crystal & space group & system & functional & remark & result & lab value \\
\hline
SrIr$_{2}$Si$_{2}$(1 0 0) & P4/nmm & 6.2 Å film & DFT-HSE06 & doubtful & electron work function 3.7 eV & - \\
ε-Cu3Sn & Pmmn & - & DFT-PBEsol & - & cell volume per atom 14 Å³ per atom & volume 14.05 Å³/atom (diffraction) \\
titanium(IV) telluride (TiTe$_{2}$) & R$\bar{3}$m & two-dimensional crystal, 2 layers & mBEEF & - & density of states within about 0.2 eV of the Fermi energy 0.403 states/eV per atom & - \\
MoAl$_{4}$ & I4/m & - & SevenNet-0 (machine-learned potential) & doubtful: it relaxed to a cell whose proportions differ from the given one's by over 8% & minimum optical phonon frequency ω$_{min}$ at the Γ point (imaginary modes negative) 107.0 1/cm & - \\
Co$_{2}$PdNi$_{5}$(11$\bar{2}$0) & R3m & 6.3 Å film & DFT-PBEsol & - & density of states within about 0.2 eV of the Fermi energy 1.492 states/eV per atom; spin polarization near E$_{F}$ -74.70 %; largest on-site spin moment 1.954 μ_B & - \\
Hf$_{2}$Ti$_{2}$GeSi$_{7}$ & C2 & $\mathrm{Zn_{Ge}}$ defect, 1 in 4 & r²SCAN+D3(BJ) & - & density of states within about 0.4 eV of the Fermi energy 0.344 states/eV per atom & - \\
In$_{2}$AlNAs$_{2}$(1 0 0) & I$\bar{4}$m2 & 4.0 Å film & DFT-PBEsol & - & calculated energy band gap 0.4 eV & - \\
ScFeRuCP & Cmc2$_{1}$ & - & DFT-r2SCAN & - & D$_{calc}$ 6.412 g/cc; mean nearest-neighbour distance 2.011 angstrom; unit-cell edge length a 3.554 angstrom; unit cell dimension b 10.68 angstrom; lattice constant c 6.679 angstrom; average distance from Fe to the nearest atom 1.729 angstrom & - \\